Calculated properties

Calculations on tetragonal PuBa4Cl10 (I4/m) with HSE06 yield a calculated energy gap of 1.9 eV.
With HSE06, we obtain for orthorhombic GaNiLa2Se5 (Cmc21) a calculated energy gap of 0.9 eV.
With r2SCAN, we obtain for Sc3Ni6P5 (Pmmn) a calculated energy gap of 0.0 eV.
Calculations on monoclinic IrFeCa2O6 (C2/m) with r2SCAN+U yield a calculated energy gap of 0.0 eV.
With HSE06, we obtain for orthorhombic Ba2P (Pnnm) a calculated energy gap of 0.0 eV.
With HSE06, we obtain for orthorhombic CrMg2BiO6 (Cmcm) a calculated energy gap of 1.9 eV.
Experimentally, MnS2 (Pa-3) has a band gap of 2.0 eV (approximate value quoted from Zhou et al.). Calculations on orthorhombic manganese disulfide (Pmn21) with HSE06 yield a calculated energy gap of 0.8 eV.
Calculations on Sc5Ga5Al2 (C2/m) with r2SCAN yield a calculated energy gap of 0.0 eV.
With r2SCAN, we obtain for tetragonal Pd3RhZr8 (P4/mmm) a calculated energy gap of 0.0 eV.
Calculations on tetragonal TlRb2Br5 (I4mm) with HSE06 yield a calculated energy gap of 2.1 eV.
With HSE06, we obtain for monoclinic CeLi2S3 (C2/c) a calculated energy gap of 2.0 eV.
With HSE06, we obtain for monoclinic Pt3Pd2Sb2 (C2/m) a calculated energy gap of 0.0 eV.
With HSE06, we obtain for triclinic C13H9N2O3ReS (P-1) a calculated energy gap of 2.5 eV.
With HSE06, we obtain for tetragonal BiLaSe (I4/mmm) a calculated energy gap of 0.0 eV.
Calculations on triclinic In2Au5Ge (P1) with r2SCAN yield a calculated energy gap of 0.0 eV.
With HSE06, we obtain for orthorhombic SnAg2TeS2 (Imm2) a calculated energy gap of 0.9 eV.
Calculations on cubic LuB3H12 (Fm-3c) with HSE06 yield a calculated energy gap of 6.0 eV.
Calculations on tetragonal ZnPt2CaSi (P4/nmm) with r2SCAN yield a calculated energy gap of 0.0 eV.
With HSE06, we obtain for K2TlCuCl6 (I4/m) a calculated energy gap of 0.0 eV.
With r2SCAN+rVV10, we obtain for Cs6PbCl8 (R-3) a calculated energy gap of 4.9 eV.
Measurements on BaSbO3 (breathing-distorted cubic perovskite, Fm-3m) find a smallest direct gap of 2.54 eV (powder, 300 K, diffuse reflectance spectroscopy). Calculations on rhombohedral BaSbO3 (R-3) with HSE06 yield a calculated energy gap of 1.5 eV.
With HSE06, we obtain for delta-CsPbI3 (Pnma) a calculated energy gap of 3.2 eV.
Calculations on monoclinic PtAc3O6 (P2/m) with HSE06 yield a calculated energy gap of 1.6 eV.
With r2SCAN+U+rVV10, we obtain for Cs2CaVBr6 (R-3m) a calculated energy gap of 3.1 eV.